DFT results

DFT-HSE06 predicts that orthorhombic Ni2Se3 (Cmcm, #63) (remark: doubtful: it includes the strain energy of another functional's geometry) has a heat of formation of -0.40 eV atom⁻¹.
HSE03 gives cubic GaHf4O8 (F-43m, #216) ((001) in-plane biaxial strain of -1%) a N(E) within ~0.4 eV of E_F of 0.210 states/eV per atom, an energy difference ΔE with respect to the unstrained lattice of 1.218 meV per atom and an average in-plane normal stress (+ tensile, − compressive) of -1.117 GPa.
r2SCAN+SOC predicts that Ag7Ga (Fmmm) has a heat of formation of 0.00 eV atom⁻¹.
DFT-PBEsol gives monoclinic Y2Sr3BaO6 (C2, #5) a heat of formation of -2.84 eV atom⁻¹.
DFT-HSE06 predicts that hexagonal In2AuIrLi4 (P-6m2, #187) has a calculated VBM–CBM gap of 0.00 eV.
DFT (LDA) predicts that tetragonal Au2Co5FeN2 (I4/mmm, #139) has a N(E) within ~0.2 eV of E_F of 1.040 states/eV per atom, a spin polarisation near the Fermi level of -65.89 % and a largest atomic spin magnetic moment of 2.417 μB.
As measured, unstrained AsSe (amorphous) has an optical gap of 2.0 eV (approximate). DFT (LDA) predicts that monoclinic arsenic monoselenide (AsSe) (P21/c, #14) (+1% [010] uniaxial strain) has a calculated VBM–CBM gap of 1.03 eV.
DFT-r2SCAN predicts that rhombohedral AlGa6AsSb6 (R3m, #160) has a N(E) within ~0.4 eV of E_F of 0.046 states/eV per atom.
r2SCAN-L predicts that monoclinic Ni2Pt2Pd3Fe3 (Pm, #6) ([100], [010] shear strain component = +5.4%) has a N(E) within ~0.2 eV of E_F of 0.855 states/eV per atom, a spin polarisation near the Fermi level of -59.06 % and a largest atomic spin magnetic moment of 3.043 μB.
PET-OMat-S (machine-learned potential) predicts that tetragonal MnAu2GeSe4 (I-42m, #121) (remark: without LO-TO splitting) has an ω_max(Γ) of 215 cm-1.
Experimentally, unstrained SrCrO4 (P21/c) has a refractive index of 2.01. r2SCANh predicts that orthorhombic strontium chromate (SrCrO4) (Pnma, #62) (lattice parameters set to BaCrO4 values) has a threshold energy for strong absorption (10 per micrometer) of 3.698 eV, a reflectance R at λ = 589 nm of 13.35 %, a refractive index at 589 nm of 2.151, an imaginary refractive index (589 nm) of 0.000, a refractive index at 193 nm of 1.798 and an imaginary refractive index (193 nm) of 0.966.
DFT-r2SCAN predicts that Hf2Mg2C (R-3m) (remark: doubtful: the cell is unstable against strain in DFT) has an elastic stiffness coefficient c11 of 135.8 GPa, an elastic stiffness coefficient c12 of 107.2 GPa, an elastic stiffness coefficient c13 of 19.13 GPa, an elastic stiffness coefficient c33 of 158.8 GPa and an elastic stiffness coefficient c44 of -435.3 GPa.
AM05+SOC predicts that cubic NbMnBa2O6 (Fm-3m, #225) (non-spin-polarized) (remark: doubtful: it includes the strain energy of another functional's geometry) has an E − E_FM (FM-initialized reference) of 759.8 meV per Mn atom.
DFT-r2SCAN predicts that rhombohedral AlB3As4 (R3m, #160) (lattice parameters set to AlB3P4 values) has a N(E) within ~0.2 eV of E_F of 0.091 states/eV per atom.
vdW-DF2 gives orthorhombic Fe2TiSi3 (Cmmm, #65) a N(E) within ~0.2 eV of E_F of 0.638 states/eV per atom.
When C6H4BrNO (P21/c) at ambient pressure is measured, the volume is 12.52 Å³/atom (290 K, diffraction). r2SCAN+D3(BJ) gives monoclinic C6H4BrNO (P21/c, #14) (P = 6 GPa) a volume of 9.3 Å³/atom.
MACE-MPA-0 (machine-learned potential) predicts that orthorhombic Ag3Co4Ru (Pmmm, #47) has a volume of 14.0 Å³/atom.
DFT-r2SCAN predicts that β-MnNi (-1% [001] uniaxial strain) has a N(E) within ~0.2 eV of E_F of 0.531 states/eV per atom, a Fermi-surface average of v_F of 4.168 10⁵ m/s, a spin polarisation near the Fermi level of -39.49 %, a largest atomic spin magnetic moment of 3.872 μB, an energy difference ΔE with respect to the unstrained lattice of 0.490 meV per atom and a longitudinal stress in uniaxial tension (+) or compression (−) of -1.120 GPa.
DFT-PBEsol predicts that rhombohedral RuNaS3 (R-3, #148) (remark: doubtful: the cells may differ in a second way, such as a distortion that only some of them made, so their differences needn't come from the stated change) has a reflectance R at λ = 589 nm of 35.72 %, a refractive index at 589 nm of 2.755, an imaginary refractive index (589 nm) of 1.745, a refractive index at 193 nm of 1.770 and an imaginary refractive index (193 nm) of 1.361.
DFT (LDA) gives monoclinic lutetium niobate (LuNbO4) (P2/c, #13) (lattice parameters set to BiNbO4 values) a calculated VBM–CBM gap of 3.41 eV.
MACE-MPA-0+D3(BJ) (machine-learned potential) gives rhombohedral Bi4O3Te3 (R3m, #160) (remark: without LO-TO splitting) an ω_max(Γ) of 317 cm-1.
PET-MAD-S 1.6 (machine-learned potential) predicts that Hg2Cd4S3Se3 (P3m1) (-0.8% biaxial strain in the (0001) plane) has a volume of 27.1 Å³/atom.
r2SCAN+D3(BJ) gives monoclinic TiZrTe4 (P2/m, #10) ((100) in-plane biaxial strain of +1.2%) an energy difference ΔE with respect to the unstrained lattice of 2.365 meV per atom and an average in-plane normal stress (+ tensile, − compressive) of 1.144 GPa.
r2SCAN+rVV10 gives Co3Zn4 (R-3m) a spin polarisation near the Fermi level of -52.80 % and a largest atomic spin magnetic moment of 2.053 μB.